DFT results

## orthorhombic InGaTeSe (Ima2), uniaxial strain ε = +1% along [100]
DFT (PBEsol) results
strain energy E_s: 0.535 meV/atom
uniaxial tensile stress (negative in compression): 0.661 GPa

## In4SeS3 (P1)
r²SCAN+D3(BJ) results
lattice parameter a: 6.045 Å
b lattice parameter: 6.054 Å
lattice parameter c: 6.122 Å
ρ: 5.359 g/cm3
mean nearest-neighbor separation: 2.569 Å
smallest first-neighbour distance of selenium: 2.659 Å

## rhombohedral NaSbF4 (R-3m)
PET-MAD-S 1.6+D3(BJ) (machine-learned potential) results
cell volume per atom: 14 A^3/atom
observed: NaSbF4 (P21/c): volume = 15.89 Å³/atom (diffraction)

## trigonal InGa2N2Sb (P3m1)
PBE+D3 results
enthalpy of formation: -0.2 eV/atom

## corundum V2O3 (R-3c), under +3% shear between [11-20] and [1-100]
DFT (PBE) results
largest on-site spin moment: 1.051 μB
observed: unstrained V2O3 (R-3c): ordered moment = 1.2 μB (for V)

## InGaBSb3 (P3m1)
DFT (PBEsol) results
cell volume per atom: 27 A^3/atom

## tetragonal Mg5ZnSe6 (P4/mmm)
r2SCAN meta-GGA results
conduction-band effective mass: 0.37 m_0

## B1 MgS
GW (G₀W₀@PBE) results
computed minimum direct energy gap: 5.055 eV

## tetragonal YGaN2 (P-4m2)
DFT (PBEsol) results
cell volume per atom: 14 A^3/atom

## tetragonal Rb2TaNbO6 (P4/mmm)
MACE-MPA-0 (machine-learned potential) results
bulk modulus K: 169 GPa

## simple cubic Sn
WC results
density of states N(E) averaged over approximately E_F ± 0.2 eV: 0.577 states/eV per atom

## GaP (P63/mmc)
DFT-LDA results
C33: 17.64 GPa
C44: 3.08 GPa
polycrystalline Poisson's ratio ν (Hill average): 0.311
observed: GaP (F-43m): Poisson's ratio = 0.305 (298 K)

## orthorhombic Ge2SSe (Amm2), under 1 GPa pressure
RPBE results
computed band gap: 0.6 eV
observed: Ge2SSe (alloy, Pnma) at ambient pressure: band gap = 1.38 eV (polarised absorption and photoreflectance)

## rhombohedral Mg2CdZnO4 (R3m), under 3 GPa pressure
WC results
cell volume per atom: 10 A^3/atom

## anti-K2NiF4-type Ba4Sb2O
MACE-MPA-0 (machine-learned potential) results
enthalpy of formation: -1.5 eV/atom

## monoclinic TiSiO4 (P21)
r²SCAN0 results
computed minimum direct energy gap: 7.027 eV

## orthorhombic Mg2ZnO3 (Immm), under biaxial strain of -2% in the (010) plane
HSE06@PBE results
computed band gap: 4.7 eV

## NiSe, ultrathin sheet
DFT-LDA results
density of states N(E) averaged over approximately E_F ± 0.2 eV: 1.692 states/eV per atom

## Ga5AlN6 (P31m), -2% uniaxial strain along [11-20]
DFT-LDA results
conduction-band effective mass: 0.19 m_0

## trigonal Mg2Zn2S3Te (P3m1)
PET-OMat-S (machine-learned potential) results
remark: without LO-TO splitting
highest-frequency Γ mode without LO–TO splitting: 370 1/cm

## rhombohedral CuAuTe2 (R-3m)
r²SCAN+D3(BJ)-ATM+SOC results
density of states N(E) averaged over approximately E_F ± 0.2 eV: 0.465 states/eV per atom
average band velocity magnitude at E_F: 8.364 10⁵ m/s

## GaIn2Sb2As (P3m1)
DFT (PBE) results
density of states N(E) averaged over approximately E_F ± 0.2 eV: 0.107 states/eV per atom

## orthorhombic Cd3Zn5 (Pmm2)
DFT (PBEsol) results
cell volume per atom: 17 A^3/atom

## rhombohedral InGaZnO4 (R3m), under biaxial strain of +0.8% in the (0001) plane
DFT (PBE) results
conduction-band effective mass: 0.18 m_0
observed: unstrained InGaZnO4 (R-3m): electron mass = 0.2 m_e (Seebeck coefficient against carrier density)

## Nb8Mn2Cu5 (P42/mnm)
DFT (PBE) results
largest on-site spin moment: 2.810 μB

## monoclinic Ir2PtNiSi4 (Pm)
PET-OMat-S (machine-learned potential) results
remark: without LO-TO splitting
highest-frequency Γ mode without LO–TO splitting: 441 1/cm

## trigonal InGaAs2 (P3m1), under biaxial strain of -1.6% in the (0001) plane
r2SCAN meta-GGA results
lowest zone-center optical phonon frequency (negative if imaginary): 36.87 1/cm

## orthorhombic NbTiO4 (Pmn21)
DFT (PBEsol) results
remark: doubtful
density of states N(E) averaged over approximately E_F ± 0.4 eV: 0.429 states/eV per atom

## trigonal GaAl3N4 (P3m1)
PBE0@PBE results
computed band gap: 5.4 eV
observed: Al0.75Ga0.25N (alloy, wurtzite, P63mc): band gap = 5.25 eV (film, 300 K, deep-UV photoluminescence)

## monoclinic CsTlMnO2 (C2/m)
PBE+U results
lattice parameter a: 15.22 Å
b lattice parameter: 3.641 Å
lattice parameter c: 10.00 Å
β (conventional cell): 119.2 °

## trigonal Au2BiScO4 (P-3m1), biaxially strained by +1.5% in the (0001) plane, cell otherwise fixed
WC results
computed minimum direct energy gap: 1.794 eV

## tetragonal MnFe3 (P4/mmm), under biaxial strain of +1% in the (110) plane
RPBE results
density of states N(E) averaged over approximately E_F ± 0.2 eV: 1.116 states/eV per atom
average band velocity magnitude at E_F: 2.644 10⁵ m/s
degree of spin polarisation around E_F: 50.51 %
largest on-site spin moment: 2.209 μB
strain energy E_s: 1.252 meV/atom
average in-plane stress (σ_xx + σ_yy)/2 (tensile > 0): 2.128 GPa